{"compound": "Ag₂BaGa₆", "space_group": "Immm", "method": "r2SCAN meta-GGA", "average atomic basin volume of barium from Bader analysis [Å3]": 27.1, "average atomic basin volume of silver from Bader analysis [Å3]": 20.4, "average atomic basin volume of gallium from Bader analysis [Å3]": 20.9}
{"compound": "As₃Ba₂PdPt₄", "space_group": "P4̄m2", "method": "r2SCAN meta-GGA", "Drude plasma energy ħΩ_p [eV]": 3.61, "Fermi velocity vF (rms) [×10⁵ m/s]": 4.66, "electrical resistivity times electron MFP [×10⁻¹⁶ Ω m²]": 18.0, "ωp,min [eV]": 2.64, "maximum plasma frequency [eV]": 4.01, "ρλ along the most favorable axis [×10⁻¹⁶ Ω m²]": 14.9}
{"compound": "Mo₄VW₄", "space_group": "Fmmm", "method": "r2SCAN meta-GGA", "single-crystal elastic constant C44 [GPa]": 122, "single-crystal elastic constant C55 [GPa]": 167, "single-crystal elastic constant C66 [GPa]": 118}
{"compound": "P₄Sn", "space_group": "P2₁/c", "method": "r2SCAN meta-GGA", "optical absorption per unit volume of a small spherical particle in water between 400 and 700 nm [μm²/μm³]": 10, "optical absorption per unit volume of a small spherical particle in water between 700 and 1350 nm [μm²/μm³]": 3.7}
{"compound": "BaPSb₂", "space_group": "C2/m", "method": "r2SCAN+rVV10", "formation enthalpy [eV per atom]": -0.6}
{"compound": "Cu₉Zr", "space_group": "C2/m", "method": "r2SCAN meta-GGA", "average atomic basin volume of zirconium from Bader analysis [Å3]": 13.1, "average atomic basin volume of copper from Bader analysis [Å3]": 12.5}
{"compound": "Mg2PtGa6", "space_group": "C2/m", "method": "r2SCAN meta-GGA", "hyperbolic spectral bandwidth Δ(ħω) [eV]": 0.00, "mean interband ε″ (800–2500 nm)": 54}
{"compound": "Al₂In₅Ti₄", "space_group": "P2/m", "method": "r2SCAN meta-GGA", "bulk resistivity times mean free path along the axis where the product is largest [×10⁻¹⁶ Ω m²]": 130}
{"compound": "AcAgOSe", "space_group": "P4/nmm", "method": "r2SCAN meta-GGA", "electron mass m* in the basal (ab) plane [m_0]": 0.23, "electron effective mass along c [m_0]": 0.29}
{"compound": "C15 Al₂Pu", "expt.": "formation enthalpy = -141.9 kJ/mol", "method": "r2SCAN meta-GGA", "formation enthalpy [eV per atom]": -0.5}
{"compound": "Sr4Bi6Se13", "space_group": "P21/m", "expt.": "volume = 28.90 Å³/atom (293 K, diffraction)", "method": "r2SCAN+rVV10", "average volume per atom [A^3/atom]": 29}
{"compound": "CCsNSe", "space_group": "Pnma", "method": "r2SCAN+rVV10", "n(Cs 5p) per atom summed over filled states": 6.0, "centre of gravity of the occupied Cs 5p states with respect to the top of the valence band [eV]": -7.27, "n(C 2p) per atom summed over filled states": 2.2, "centre of gravity of the occupied C 2p states with respect to the top of the valence band [eV]": -3.85, "n(N 2p) per atom summed over filled states": 3.7, "centre of gravity of the occupied N 2p states with respect to the top of the valence band [eV]": -3.33}